Mg9In14GeS32 (Cmm2); r2SCAN; K0 71 GPa
Ga₅LiS₈ (C2, #5); the study of doping limits (r²SCAN+rVV10, against HSE06's band edges); p-type doping limit above the VBM 1.15 eV; EC − EF at the n-type doping limit 0.41 eV; lower of the two doping limits, each measured into the gap from its band edge 0.41 eV
ordered SiSe₀.₅S₁.₅ (C2, #5); r2SCAN; mass density 2.53 g/cm3; cohesive energy 4.12 eV atom⁻¹
Ca₂H₂O₂PtS₂ (C2/m, #12); r2SCAN; E_form -1.7 eV atom⁻¹
K₁₆Mo₇O₂₉ (Pm, #6); r2SCAN; cell volume per atom 19 Å³ per atom
KH2S3 (P1); a learned potential, harmonic, on a structure that the potential relaxed and DFT didn't; lowest zone-center optical phonon frequency (MLIP, imaginary shown as negative) 56 cm⁻¹; ω_max(Γ) (MLIP, no LO-TO splitting) 2659 cm⁻¹; lowest vibrational wavenumber among modes that double the unit cell (machine-learned force field, negative when imaginary) 11 cm⁻¹; largest imaginary phonon frequency from a machine-learning potential (given as negative, 0 if none) 0 cm⁻¹; maximum phonon frequency (machine-learning potential) 2660 cm⁻¹; mean phonon frequency ⟨ω⟩ (MLIP) 508 cm⁻¹
CuRu (Fd3̄m, #227); r2SCAN; E_form 0.3 eV atom⁻¹
Sc2Ga4O9 (C2/m); HSE06; HSE06 Fermi surface complexity factor for electrons 1.1; HSE06 electron effective mass along the lightest direction 0.34 mₑ; HSE06 electron effective mass along the heaviest direction 1.45 mₑ; minimum vertical separation between the two lowest conduction bands near the CBM (HSE06) 1.02 eV; assured HSE06 conduction-band complexity factor 1.1; assured conduction-band density of states effective mass at the HSE06 level 0.50 mₑ
Au₉N₁₆Ti₂₄ (Cm, #8), (001)-oriented surface; r2SCAN (remark: on the Au2Ti side of (001), O next to Ti, H to Au); r2SCAN E_act for H₂O_ads dissociation 0.68 eV; r²SCAN transition state energy for dissociative chemisorption of H₂O -0.27 eV
Al₇AuF₂₄ (I4/m, #87); r²SCAN0; E_form -3.6 eV atom⁻¹
S₂Sb₂Se (R3̄m, #166); r²SCAN+D4; cell volume per atom 25 Å³ per atom
B₁₄Mg₆O₃₀S (F23, #196), pH: 7; a Pourbaix diagram (r²SCAN, with tabulated energies of ions and oxides); Pourbaix decomposition energy at pH 7 and 1.23 V 0.20 eV atom⁻¹; mole fraction of constituent elements other than O and H leached or evolved as gas at 1.23 V, pH 7 100 %; V(O-containing solid products)/V(parent) at pH 7, E = 1.23 V 0.0
tellurium trioxide (Fd3̄m, #227); r2SCAN; net magnetization 0.0 μB/atom
Se₃ZnZr (P3̄m1, #164); r2SCAN; mass density 5.05 g/cm3; decomposition energy ΔEd (compound minus competing phases) 69 meV per atom; cohesive energy 4.16 eV atom⁻¹
Co₅Ni₃Te₁₆ (P2/m, #10); r2SCAN; mass density 7.65 g/cm3; cohesive energy 3.24 eV atom⁻¹; DOS(EF) 0.36 per eV per atom
strontium uranate (Cmmm, #65); HSE06; calculated Eg 3.8 eV